First-principles data

Ni₆MoSi₆ [P6/mmm] by r2SCAN meta-GGA -> V/N 11.6 A^3/atom
Cd₂ZnS₂Se [Imm2], -3.6% uniaxial strain along [010] by Stillinger-Weber (force field) -> V/N 23.7 A^3/atom
AgAsSe₂ [R-3m], at 1 GPa by DFT (PBE) -> V/N 21.5 A^3/atom; vs lab value: AgAsSe2 (R-3m) at ambient pressure: volume 22.54 Å³/atom (diffraction)
Mg₂CdWSe₆ [Imm2] by PET-OMAD-S (machine-learned potential) -> V/N 29.4 A^3/atom
VTiSi₂ [Cmmm] by PET-OMAD-S (machine-learned potential) -> V/N 13.4 A^3/atom
Ni₂PtPd [C2/m], -1% biaxial strain in the (001) plane by SevenNet-0 (machine-learned potential) -> V/N 13.4 A^3/atom
Ru [Fm-3m] by MACE-MPA-0 (machine-learned potential) -> V/N 14.0 A^3/atom; vs lab value: Ru (P63/mmc): volume 13.57 Å³/atom (diffraction)
ordered GeS₀.₅Te₀.₅ [Cm] by PET-MAD-S 1.6 (machine-learned potential) -> V/N 24.9 A^3/atom
MnFePt6 [P4/mmm], -1.6% biaxial strain in the (100) plane by PET-OMat-S (machine-learned potential) -> V/N 14.8 A^3/atom
Pb₃Si₅ [P3m1] by PET-MAD-S 1.6 (machine-learned potential) -> V/N 26.8 A^3/atom
LaBiLu₂O₆ [P-3m1] by DFT (PBE) -> V/N 16.1 A^3/atom
Mn [I-43m] by PET-OMat-S (machine-learned potential) -> V/N 11.2 A^3/atom; vs lab value: volume 12.21 Å³/atom (298 K, diffraction)
GaB3As4 [Imm2], at 3 GPa by rev-vdW-DF2 -> V/N 18.2 A^3/atom
ordered Hf₀.₅Zr₀.₅ [Cmmm] by RPBE -> V/N 23.2 A^3/atom
ordered In₀.₅Ga₀.₅N [P3m1], at 4 GPa by GFN1-xTB (tight binding) -> V/N 14.4 A^3/atom
LaAs [P63/mmc], started as NiAs type by MACE-MPA-0 (machine-learned potential) -> V/N 30.0 A^3/atom; vs lab value: LaAs (Fm-3m): volume 28.72 Å³/atom (diffraction)
4H-Ge by DFT-LDA -> V/N 22.7 A^3/atom; vs lab value: Ge (Fd-3m): volume 22.63 Å³/atom (298 K, diffraction)
ordered NaCl₀.₅Br₀.₅ [P4/mmm] by MACE-MPA-0 (machine-learned potential) -> V/N 23.6 A^3/atom
hcp Cu, +2% uniaxial strain along [11-20] by DFT (PBE) -> V/N 12.1 A^3/atom; vs lab value: unstrained Cu (Fm-3m): volume 11.81 Å³/atom (diffraction)
ordered Sn₀.₅Si₀.₅O₂ [Cmmm], -0.5% uniaxial strain along [001] by PET-OMat-S (machine-learned potential) -> V/N 10.2 A^3/atom
TiC2O6 [C222] by PBE+U -> V/N 11.7 A^3/atom
NbMoPt₂ [Pm], +1% biaxial strain in the (001) plane by MACE-MPA-0 (machine-learned potential) -> V/N 16.1 A^3/atom
BaSnCO [P3m1], at 4 GPa by SevenNet-0 (machine-learned potential) -> V/N 19.4 A^3/atom
Hf₂TiMoN₄ [P4mm], at 9 GPa by DFT (PBE) -> V/N 10.6 A^3/atom